Computed values

crystal & space group & system & theory & result & experiment \\
\hline
monoclinic Cl$_{6}$CoFe & P2/m, monoclinic & - & r2SCAN+rVV10 & formation energy from the elements -1.05 eV per atom & - \\
body-centered cubic W & - & treated as non-magnetic & r²SCAN & volume 15.9 Å³ per atom & W (Im-3m): volume 15.85 Å³/atom (298 K, diffraction) \\
tetragonal CaCoF$_{6}$K$_{2}$ & P4/mmm, tetragonal & - & r2SCAN+U & calculated bandgap 3.97 eV & - \\
orthorhombic Al$_{2}$PbS$_{4}$ & Cccm, orthorhombic & - & r2SCAN+rVV10 & crystallographic density D$_{x}$ 4.03 g/cc; energy relative to the most stable decomposition products 13 meV/atom; atomization energy per atom 4.39 eV per atom & Al2PbS4 (tetragonal): density 4.17 g/cm³ (directly measured, not X-ray) \\
hexagonal BaO$_{3}$Rh & P6$_{3}$/mmc, hexagonal & - & r²SCAN & formation energy from the elements -1.86 eV per atom & - \\
hexagonal CaCo$_{2}$MnO$_{6}$ & P6$_{3}$/m, hexagonal & - & r²SCAN & largest atom-resolved magnetic moment 2.54 Bohr magnetons; saturation magnetization 0.31 T; energetic preference for ferromagnetism over the lowest-lying alternative ordering 0.0 meV per magnetic atom & - \\
tetragonal PtSe & P4$_{2}$/mmc, tetragonal & - & r2SCAN with spin-orbit coupling & VBM spin splitting (r2SCAN) 0.000 meV; valence-band-edge Rashba constant calculated with r²SCAN 0.00 eV Å; spin splitting at the bottom of the conduction band with the r2SCAN meta-GGA 0.000 meV; Rashba parameter at the conduction band minimum (r2SCAN) 0.00 eV Å; valley splitting Δ$_{v}$ of the valence band edge at the r²SCAN level 0.000 meV & - \\
monoclinic KP$_{2}$S$_{6}$Sb & P2$_{1}$, monoclinic & - & HSE & calculated bandgap 3.11 eV & band gap 2.9 eV (powder, 295 K, UV-vis diffuse reflectance) \\
La8Se7 & Fm-3m & - & r²SCAN & formation energy from the elements -2.07 eV per atom & - \\
trigonal GeI$_{2}$La$_{2}$ & P$\bar{3}$m1, trigonal & - & HSE & calculated bandgap 0.65 eV & - \\
tetragonal MgRuSn$_{4}$ & I4/mcm, tetragonal & - & r²SCAN & formation energy from the elements -0.17 eV per atom & - \\
monoclinic KPrS$_{4}$Si & P2$_{1}$, monoclinic & - & HSEsol & crystallographic density D$_{x}$ 3.15 g/cc; energy relative to the most stable decomposition products -51 meV/atom & KPrS4Si (monoclinic): density 3.161 g/cm³ (single crystal, X-ray density) \\